DFT results

[r²SCAN] BaLaLuRuSiO3 (P4/nmm, No. 129): volume per atom = 17.5 A^3/atom
[r²SCAN] RbSc10O3 (R3m): volume per atom = 19.9 A^3/atom
[r²SCAN] Heusler Co2NbSn: volume per atom = 14.6 A^3/atom [expt.: volume = 14.56 Å³/atom (diffraction)]
[GGA-PBEsol] Rh2In2Sn (P3m1, No. 156): volume per atom = 18.9 A^3/atom
[HSEsol] BaY2Te4 (Pnma, No. 62): volume per atom = 34.5 A^3/atom [expt.: volume = 34.95 Å³/atom (diffraction)]
[r²SCAN] CaBe31Te32 (P-43m, No. 215): volume per atom = 23.3 A^3/atom
[GGA-PBEsol] Ta5CuAu4 (Cmmm, No. 65): volume per atom = 16.7 A^3/atom
[r2SCAN+rVV10] ordered FeTiTe0.5Se0.5 (P-4m2, No. 115): volume per atom = 15.4 A^3/atom
[r²SCAN] PdCuAu3 (Cm): volume per atom = 15.9 A^3/atom
[r²SCAN] IrO3 (Pnna, No. 52): volume per atom = 12.9 A^3/atom
[r²SCAN] Ni3CuGaGe (P-6m2): volume per atom = 11.7 A^3/atom
[r²SCAN] RbAcTa2O7 (P4/mmm): volume per atom = 15.7 A^3/atom
[r²SCAN] Co8Ir15Zn9 (P-6m2, No. 187): volume per atom = 13.3 A^3/atom
[r²SCAN] Ru5Os3PdPt (R3m, No. 160): volume per atom = 14.0 A^3/atom
[r2SCAN+U] K2Os2O9 (P-1): volume per atom = 15.6 A^3/atom
[r2SCAN+rVV10] Ba3CuAg (C2/m): volume per atom = 41.0 A^3/atom